{"formula": "cubic W6MoSn", "sg": "No. 200", "xc": "PET-MAD-S 1.6 (machine-learned potential)", "shear modulus (Hill average) [GPa]": 101.0, "Young's modulus (Hill average) [GPa]": 263.2, "elastic constant C11 [GPa]": 430.3, "elastic constant C12 [GPa]": 118.3, "elastic constant C44 [GPa]": 75.00, "Poisson's ratio (Hill average)": 0.303}
{"formula": "tetragonal TiCrRu2Ir4", "sg": "No. 123", "xc": "PET-OMat-S (machine-learned potential)", "shear modulus (Hill average) [GPa]": 168.7, "Young's modulus (Hill average) [GPa]": 420.2, "elastic constant C11 [GPa]": 541.5, "elastic constant C12 [GPa]": 82.58, "elastic constant C13 [GPa]": 199.2, "elastic constant C33 [GPa]": 428.7}
{"formula": "body-centered cubic barium", "xc": "PET-OMAD-S (machine-learned potential)", "shear modulus (Hill average) [GPa]": 5.21, "Young's modulus (Hill average) [GPa]": 12.42, "elastic constant C11 [GPa]": 12.89, "elastic constant C12 [GPa]": 3.67, "elastic constant C44 [GPa]": 5.65, "Poisson's ratio (Hill average)": 0.193, "measured": "shear modulus 4.86 GPa (bcc, 298 K, annealed), Young's modulus 12.4 GPa (bcc), C11 12.6 GPa (single crystal), C12 8 GPa (single crystal), C44 9.5 GPa (300 K, inelastic neutron scattering), Poisson's ratio 0.276 (bcc (A2))"}
{"formula": "rhombohedral CdSiBr6", "sg": "No. 148", "xc": "PET-MAD-S 1.6+D3(BJ) (machine-learned potential)", "shear modulus (Hill average) [GPa]": 15.90, "Young's modulus (Hill average) [GPa]": 41.05, "elastic constant C11 [GPa]": 51.47, "elastic constant C12 [GPa]": 18.54, "elastic constant C13 [GPa]": 22.05, "elastic constant C33 [GPa]": 70.24}
{"formula": "tetragonal Ca2Zn2OSe2F2", "sg": "No. 139", "xc": "GGA-PBEsol", "shear modulus (Hill average) [GPa]": 32.06, "Young's modulus (Hill average) [GPa]": 84.46, "elastic constant C11 [GPa]": 146.6, "elastic constant C12 [GPa]": 80.82, "elastic constant C13 [GPa]": 51.03}
{"formula": "orthorhombic Na4TlI5", "sg": "No. 71", "xc": "PET-MAD-S 1.6 (machine-learned potential)", "shear modulus (Hill average) [GPa]": 8.55, "Young's modulus (Hill average) [GPa]": 22.02, "Poisson's ratio (Hill average)": 0.288, "longitudinal speed of sound in a polycrystal [km/s]": 2.562, "transverse speed of sound in a polycrystal [km/s]": 1.399, "elastic Debye temperature [K]": 141.5}
{"formula": "trigonal Cd2Hg2SeTe3", "sg": "No. 156", "xc": "GGA-PBEsol", "shear modulus (Hill average) [GPa]": 13.22, "Young's modulus (Hill average) [GPa]": 35.97, "elastic constant C11 [GPa]": 61.30, "elastic constant C12 [GPa]": 36.67, "elastic constant C13 [GPa]": 29.29, "elastic constant C33 [GPa]": 73.03}
{"formula": "orthorhombic Sn2Ge5C", "sg": "No. 35", "xc": "PET-MAD-S 1.6 (machine-learned potential)", "shear modulus (Hill average) [GPa]": 39.30, "Young's modulus (Hill average) [GPa]": 99.66, "highest zone-centre vibration of the computed cell [cm⁻¹]": 515.3, "Poisson's ratio (Hill average)": 0.268, "Vickers hardness (empirical estimate) [GPa]": 5.934, "longitudinal speed of sound in a polycrystal [km/s]": 4.664}
{"formula": "tetragonal LiZn2AlS4", "sg": "No. 121", "xc": "PET-MAD-S 1.6+D3(BJ) (machine-learned potential)", "shear modulus (Hill average) [GPa]": 29.84, "Young's modulus (Hill average) [GPa]": 77.36, "elastic constant C11 [GPa]": 87.58, "elastic constant C12 [GPa]": 48.60, "elastic constant C13 [GPa]": 52.62, "elastic constant C33 [GPa]": 86.29}
{"formula": "monoclinic Ba3Sr3AsP2Br3", "sg": "No. 8", "xc": "GGA-PBEsol", "shear modulus (Hill average) [GPa]": 17.42, "Young's modulus (Hill average) [GPa]": 43.90, "highest zone-centre vibration of the computed cell [cm⁻¹]": 225.4, "energy of mixing from BaSrPBr and BaSrAsBr in the R3m structure [meV/atom]": 0.543, "Poisson's ratio (Hill average)": 0.260, "longitudinal speed of sound in a polycrystal [km/s]": 3.526}
{"formula": "KLiAl2Si2", "sg": "P4mm", "xc": "MACE-MPA-0 (machine-learned potential)", "shear modulus (Hill average) [GPa]": 10.92, "Young's modulus (Hill average) [GPa]": 28.23, "elastic constant C11 [GPa]": 53.68, "elastic constant C12 [GPa]": 14.33, "elastic constant C13 [GPa]": 10.83, "elastic constant C33 [GPa]": 31.99}
{"formula": "tetragonal Pb2HfO4", "sg": "No. 135", "xc": "MACE-MPA-0 (machine-learned potential)", "shear modulus (Hill average) [GPa]": 12.89, "Young's modulus (Hill average) [GPa]": 35.65, "elastic constant C11 [GPa]": 54.07, "elastic constant C12 [GPa]": 53.17, "elastic constant C13 [GPa]": 29.19, "elastic constant C33 [GPa]": 140.8}
{"formula": "tetragonal Sr4MgO5", "sg": "No. 139", "xc": "MACE-MPA-0 (machine-learned potential)", "shear modulus (Hill average) [GPa]": 59.19, "Young's modulus (Hill average) [GPa]": 144.0, "elastic constant C11 [GPa]": 161.7, "elastic constant C12 [GPa]": 50.46, "elastic constant C13 [GPa]": 45.08, "elastic constant C33 [GPa]": 158.5}
{"formula": "monoclinic Mg3CdSSeTe2", "sg": "No. 8", "xc": "GGA-PBEsol", "shear modulus (Hill average) [GPa]": 13.83, "Young's modulus (Hill average) [GPa]": 37.57, "Poisson's ratio (Hill average)": 0.358, "longitudinal speed of sound in a polycrystal [km/s]": 3.969, "transverse speed of sound in a polycrystal [km/s]": 1.868}
{"formula": "tetragonal InSbS2", "sg": "No. 123", "xc": "MACE-MPA-0 (machine-learned potential)", "shear modulus (Hill average) [GPa]": 11.93, "Young's modulus (Hill average) [GPa]": 33.44, "elastic constant C11 [GPa]": 73.42, "elastic constant C12 [GPa]": 68.28, "elastic constant C13 [GPa]": 27.69, "elastic constant C33 [GPa]": 115.6}
{"formula": "AlCdPt2In2", "sg": "P-4m2", "xc": "PET-OMAD-S (machine-learned potential)", "shear modulus (Hill average) [GPa]": 21.93, "Young's modulus (Hill average) [GPa]": 61.50, "elastic constant C11 [GPa]": 129.9, "elastic constant C12 [GPa]": 92.08, "elastic constant C13 [GPa]": 91.47, "elastic constant C33 [GPa]": 133.4}